DFT results

Formula & Space group & System & expt. & Functional & Result \\
\hline
monoclinic Ge3Si3P4As2 & Cm & freestanding sheet, 1 layer thick & - & PBE+D3(BJ) & mean distance to the nearest neighbour 2.323 Å; height between the outermost atoms 4.993 Å; lattice constant a 3.615 Å; lattice constant b 20.95 Å \\
monoclinic FeCoPtNi & P2/m & - & - & r²SCAN+rVV10 & density of states within about 0.4 eV of the Fermi level 0.681 states/eV per atom; spin polarisation near the Fermi level -56.42 %; largest spin moment on one atom 3.125 μB \\
NaMgF3 & Cmcm & - & NaMgF3 (Pnma): volume = 11.20 Å³/atom (175 K, diffraction) & PET-MAD-S 1.6 (machine-learned potential) & volume 11 Å³/atom \\
monoclinic In4TeSeS2 & Cm & - & - & vdW-DF-cx & electron effective mass 0.10 m_e \\
MoSi2-type Ti2Pd(100) surface & - & 6.2-Å-thick slab & - & MEAM (force field) & surface energy 2.8 J/m2 \\
V2TaNbO8 & C222 & - & - & DFT-r2SCAN & density 5.724 g/cm³; mean distance to the nearest neighbour 1.980 Å; lattice constant a 5.499 Å; lattice constant b 9.668 Å; lattice constant c 5.497 Å; mean distance from Nb to its 6 nearest neighbours 1.982 Å \\
NiGe & - & (001)-oriented film, thickness ≈ 12 Å, Al substituted for the outermost Ge & - & DFT (LDA) & density of states within about 0.2 eV of the Fermi level 0.325 states/eV per atom \\
cubic LuReNiAl & F-43m & - & - & DFT-PBEsol & density of states within about 0.2 eV of the Fermi level 0.803 states/eV per atom; mean Fermi velocity 3.963 10⁵ m/s; shear modulus (Hill average) 46.90 GPa; Young's modulus (Hill average) 127.7 GPa; elastic constant C11 199.9 GPa; elastic constant C12 130.2 GPa \\